First-principles data

| Compound | Space group | System | Theory | Remark | Result | experiment |
|---|---|---|---|---|---|---|
| RbInI4O12 | C2 | -0.5% biaxial strain in the (001) plane | r2SCAN meta-GGA | - | mean electron mass 1.66 electron masses | - |
| TaCo2Al5 | I4/mmm | at 6 GPa | DFT-LDA | - | volume 13 Å³ per atom | - |
| Cd2Pb2SeTe3 | Fmm2 | - | DFT-LDA | - | theoretical smallest direct gap 0.598 eV | - |
| Y2Pt6Al | C2/m | - | r2SCAN meta-GGA | - | lattice constant a 9.600 Å; lattice constant b 5.579 Å; lattice constant c 6.244 Å; density 14.09 g/cm³; mean distance to the nearest neighbour 2.586 Å; β of the conventional cell 104.2 ° | - |
| Cu5Zn4In | P4/mmm | -0.8% uniaxial strain along [110] | DFT-LDA | - | density of states within about 0.2 eV of the Fermi level 0.222 states/eV per atom | - |
| GaSb4P2As3 | R3m | - | PET-OMat-S (machine-learned potential) | - | energy of formation 0.1 eV per atom | - |
| C10H16N2O3S4 | C2/c | - | DD-r2SCANH | - | theoretical smallest direct gap 5.134 eV | - |
| SiTe | C2 | +0.5% uniaxial strain along [100] | HSE06+D3 | - | theoretical smallest direct gap 1.146 eV; energy relative to the unstrained cell 0.060 meV/atom; uniaxial stress, positive in tension 0.123 GPa | - |
| BaScGeF | P4/nmm | - | HSE06 hybrid DFT | doubtful: it includes the strain energy of another functional's geometry | energy of formation -2.0 eV per atom | - |
| CeAu2Si2 | I4/mmm | - | HSE06 hybrid DFT | - | density of states within about 0.2 eV of the Fermi level 0.786 states/eV per atom; spin polarisation near the Fermi level 73.33 %; largest spin moment on one atom 0.946 μB | ordered moment 1.29 μB (for Ce, neutron diffraction) |
| MgLa2SiO6 | R-3 | -1.2% biaxial strain in the (0001) plane | HSE06 hybrid DFT | - | mean electron mass 0.62 electron masses | - |
| C2N2Te | Cmce | - | r2SCAN+D4 | - | volume 22 Å³ per atom | - |
| MgPb3TeSe3 | P1 | on the lattice of MgCd3TeSe3 | mBEEF | - | theoretical band gap 0.2 eV | - |
| B-Ta2O5 | C2/c | +2% biaxial strain in the (100) plane, other dimensions held | evGW@r2SCAN | - | theoretical smallest direct gap 5.418 eV | unstrained Ta2O5 (Amm2): band gap 4.0 eV (powder, diffuse reflectance) |
| PtInGa | P4/nmm | - | r2SCAN meta-GGA | - | density 10.73 g/cm³; mean distance to the nearest neighbour 2.640 Å; lattice constant a 4.362 Å; lattice constant c 6.178 Å; mean distance from the Ga site to its 4 nearest neighbours 2.567 Å | - |
| PuAl2 | P6/mmm | - | rev-vdW-DF2 | not the ground state | density of states within about 0.2 eV of the Fermi level 1.518 states/eV per atom; mean Fermi velocity 2.142 10⁵ m/s; spin polarisation near the Fermi level 60.93 %; largest spin moment on one atom 5.006 μB | - |
| Sc4SnSbTe2 | P2/m | - | HSE06 hybrid DFT | - | theoretical band gap 0.0 eV | - |
| TaNbCN | R-3m | - | r2SCAN meta-GGA | - | energy of formation -1.0 eV per atom | - |
| CrCo2Ge | P4/mmm | -1.6% biaxial strain in the (110) plane | DFT (PBEsol) | - | density of states within about 0.2 eV of the Fermi level 0.519 states/eV per atom; mean Fermi velocity 2.348 10⁵ m/s; spin polarisation near the Fermi level 95.77 %; largest spin moment on one atom 1.963 μB; energy relative to the unstrained cell 5.068 meV/atom; mean in-plane stress, positive in tension -4.160 GPa | - |
| SnGeSi2N4 | I-4 | - | optB86b-vdW | - | volume 13 Å³ per atom | - |
| ordered Ta0.5Nb0.5S2 | P-3m1 | -1% biaxial strain in the (0001) plane | r2SCAN+D3(BJ) | - | density of states within about 0.4 eV of the Fermi level 0.637 states/eV per atom; energy relative to the unstrained cell 3.182 meV/atom; mean in-plane stress, positive in tension -2.835 GPa | - |
| Sr2BiTaO6 | Amm2 | on the lattice of Ba2BiTaO6 | r2SCAN meta-GGA | doubtful | mean electron mass 1.26 electron masses | - |
| Fe3Al | I4/mmm | -1% biaxial strain in the (001) plane | EAM (force field) | - | energy relative to the unstrained cell 1.685 meV/atom; mean in-plane stress, positive in tension -2.179 GPa | - |
| EuAuZn2Ge | I4mm | - | HSE06 hybrid DFT | without LO-TO splitting | top optical phonon 201 cm⁻¹ | - |